Cs3B3Se10 (P-1): calculated and measured properties

### Volume
| source | value | notes |
|---|---|---|
| measured | 28.71 Å³/atom | diffraction |
| r²SCAN+rVV10 | 28.5 Å³/atom | calculated |